Computed values

monoclinic C$_{7}$H$_{10}$O$_{5}$ (P2$_{1}$) by PET-MAD-S 1.6+D3(BJ) (machine-learned potential) (remark: without LO-TO splitting) => highest Γ-point phonon frequency 3339 cm⁻¹
rhombohedral iron zinc titanium oxide (FeZnTi$_{2}$O$_{6}$) (R3) by PBEsol+DMFT => max. long-lived d moment (PM state) 3.810 Bohr magnetons, largest instantaneous d-shell magnetic moment 3.842 Bohr magnetons
TaRu (P4/mmm) by TM => V/N 16 Å3/atom [measured: volume 15.37 Å³/atom (diffraction)]
monoclinic strontium copper fluoride (Sr$_{2}$CuF$_{8}$) (C2/m) by DFT-PBEsol => theoretical electronic band gap 0.0 eV
orthorhombic CaRhIn intermetallic (Pnma) by r²SCAN+rVV10 => electronic density of states near the Fermi level (within about 0.4 eV) 0.483 states/eV per atom
Rh8Ga (I4/mmm) by PET-OMat-S (machine-learned potential) => compression modulus 225 GPa
Hf3NbO8 (P-4m2), -2.25% biaxial strain in the (001) plane by DFT-r2SCAN => V/N 10 Å3/atom
monoclinic scandium aluminum niobium oxide (Sc$_{2}$AlNbO$_{7}$) (Cm) by DFT-r2SCAN => median photon energy of the optical transitions 8.515 eV
monoclinic tantalum oxide (Ta$_{6}$O) (C2/m) by BEEF-vdW => electronic density of states near the Fermi level (within about 0.4 eV) 0.638 states/eV per atom
rhombohedral CaCu$_{4}$In$_{2}$Sn intermetallic (R$\bar{3}$m) by DFT-PBEsol (remark: without LO-TO splitting) => highest Γ-point phonon frequency 215 cm⁻¹
3R delafossite YCuO$_{2}$, biaxial ε$_{∥}$ = +1.2%, (10$\bar{1}$0) plane by DFT-PBEsol => strain energy 3.102 meV/atom, ⟨σ$_{∥}$⟩ (tension positive) 3.062 GPa
orthorhombic Co$_{2}$Fe$_{5}$Pd intermetallic (Imm2) by DFT-r2SCAN => electronic density of states near the Fermi level (within about 0.2 eV) 1.097 states/eV per atom, spin polarization near E$_{F}$ -78.17 %, maximum atom-resolved spin moment 2.974 Bohr magnetons
tetragonal Ba$_{2}$TeSe$_{2}$ (I4/mmm) by PBE0 => optical absorption threshold at 10 per micron 3.338 eV, optical reflectance for 589 nm light 20.39 %, RI at 589 nm 2.647, absorption index k at 589 nm 0.000, RI at 193 nm 1.933, absorption index k at 193 nm 1.392
monoclinic Ag$_{7}$Au intermetallic (C2/m) by GFN1-xTB (tight binding) => Voigt–Reuss–Hill shear modulus 20.35 GPa, Hill Young's modulus E$_{H}$ 57.52 GPa, Poisson's ratio (Voigt–Reuss–Hill average) 0.413, longitudinal sound speed in the polycrystalline material 3.634 km/s, polycrystalline transverse sound velocity 1.399 km/s, Debye temperature from elastic constants 177.0 K
orthorhombic Ba$_{2}$TiSTe$_{2}$Se (Immm) by DFT-HSE06 => theoretical electronic band gap 0.0 eV
Ti2SiAsTe2 (P-4m2) by HSE06+D3(BJ) (remark: without LO-TO splitting) => highest Γ-point phonon frequency 379 cm⁻¹
hexagonal SiGe (P6$_{3}$mc) by GLLB-SC => theoretical direct gap E$_{g}$,dir 1.193 eV
NbZn2Al (P4/mmm) by RPA@r²SCAN (remark: doubtful: it includes the strain energy of another functional's geometry) => enthalpy of formation -0.3 eV atom⁻¹
tetragonal Zr$_{2}$Sn intermetallic (I4/mmm) by DFT-r2SCAN => V/N 23 Å3/atom
rhombohedral cadmium mercury sulfide (CdHg$_{3}$S$_{4}$) (R3m), +2.4% [11$\bar{2}$0] uniaxial strain by DFT-HSE06 => theoretical direct gap E$_{g}$,dir 0.634 eV
trigonal beryllium mercury zinc sulfide (Be$_{3}$Hg$_{2}$Zn$_{3}$S$_{8}$) (P3m1) by DFT-r2SCAN => theoretical direct gap E$_{g}$,dir 1.441 eV
tetragonal TaPt$_{2}$Ni intermetallic (I4/mmm) by DFT-r2SCAN => enthalpy of formation -0.7 eV atom⁻¹
C6H14N4O4S2 (P-1) by PBE0-1/3 => theoretical direct gap E$_{g}$,dir 5.155 eV
triclinic C$_{6}$H$_{10}$Cl$_{4}$N$_{4}$Sn (P$\bar{1}$) by HSE06+D3 => theoretical direct gap E$_{g}$,dir 2.572 eV